Calculated properties

C10H10AgBF4N4S (P21212) was studied in r²SCAN+rVV10, where its atomic volume equals 10.3 Å³ per atom.
Within r²SCAN+rVV10, C20H36NiS8 (P-1) is found to have an atomic volume of 10.2 Å³ per atom.
RbMg2Zn2P3 (R-3m) was studied in DFT-r2SCAN, where its atomic volume equals 22.4 Å³ per atom.
C12H12IN3O (P-1) was studied in r²SCAN+rVV10, where its atomic volume equals 10.1 Å³ per atom.
Al16Pd7Ti6 (Fm-3m) was studied in DFT-r2SCAN, where its atomic volume equals 15.5 Å³ per atom.
Li3PdPu2Se6 (C2/m) was studied in DFT-r2SCAN, where its atomic volume equals 22.4 Å³ per atom.
C15H10Br2ClHgN3O (P-1) was studied in r²SCAN+rVV10, where its atomic volume equals 11.9 Å³ per atom.
Within r²SCAN+rVV10, C26H10F8 (P-1) is found to have an atomic volume of 10.3 Å³ per atom. Experimentally, C26H10F8 (P-1) has a volume of 10.84 Å³/atom (120 K, diffraction).
Within DFT-r2SCAN, GaIn3Sn3 (P-1) is found to have an atomic volume of 25.9 Å³ per atom.
Within DFT-r2SCAN, B6CeMn2 (Immm) is found to have an atomic volume of 9.2 Å³ per atom.
Zr6ZnSn (Pm-3) was studied in DFT-r2SCAN, where its atomic volume equals 21.6 Å³ per atom.
Al2CaNi4Y2 (C2/m) was studied in DFT-r2SCAN, where its atomic volume equals 18.3 Å³ per atom.
lithium superoxide (LiO2) (P21/c) was studied in DFT-r2SCAN, where its atomic volume equals 10.4 Å³ per atom. In the lab, LiO2 (Fm-3m) shows a volume of 8.59 Å³/atom (diffraction).
Within r²SCAN+rVV10, Sr(SH)2·2H2O (C2/m) is found to have an atomic volume of 12.8 Å³ per atom.
CaPaBr6 (C2/m) was studied in r²SCAN+rVV10, where its atomic volume equals 34.7 Å³ per atom.
CaLa2NiSr (P4/mmm) was studied in DFT-r2SCAN, where its atomic volume equals 36.8 Å³ per atom.